Simulation summary

PBEsol run on rhombohedral Pb1 Se2 Zn1 [R3m], at 3 gigapascals finished: volume = 27.1 Å³ per atom
PBE+U run on orthorhombic MnSO4 (manganese(II) sulfate) [Cmcm] finished: volume = 12.7 Å³ per atom; vs experiment: volume 12.09 Å³/atom (diffraction)
PBEsol run on orthorhombic YNbO4 (yttrium niobate) [Cmmm], at 2.5 gigapascals finished: volume = 13.0 Å³ per atom; vs experiment: YNbO4 (C2/c) at ambient pressure: volume 12.22 Å³/atom (diffraction)
CHGNet 0.3.0 (machine-learned potential) run on tetragonal O6 Pb2 Sb1 Sc1 [P4/mmm], at 2 gigapascals finished: volume = 13.6 Å³ per atom
PBE run on orthorhombic Ta2O5 (tantala) [Pmm2], uniaxial strain ∥ [100]: -0.5% finished: volume = 12.7 Å³ per atom; vs experiment: unstrained Ta2O5 (Pmmm): volume 12.73 Å³/atom (diffraction)
PBE run on monoclinic Cl1 O4 P1 Y4 [P2/m] finished: volume = 17.0 Å³ per atom
PET-OMAD-S (machine-learned potential) run on monoclinic Br3 Cs1 Ge1 I3 Rb1 [C2] finished: volume = 36.2 Å³ per atom
MACE-MPA-0 (machine-learned potential) run on α-lithium gallium oxide finished: volume = 9.1 Å³ per atom; vs experiment: LiGaO2 (Pna21): volume 10.75 Å³/atom (diffraction)
LDA run on Mg2SnSiN4 [I-4], -0.8% uniaxial strain along [001] finished: volume = 11.9 Å³ per atom
PBEsol run on orthorhombic ordered Ge0.75Sn0.25 [Cmmm] finished: volume = 21.1 Å³ per atom
PW91 run on transjordanite (dinickel phosphide) finished: volume = 11.3 Å³ per atom; vs experiment: volume 11.17 Å³/atom (diffraction)
SevenNet-0 (machine-learned potential) run on WGe2SiO8 [P3] finished: volume = 20.9 Å³ per atom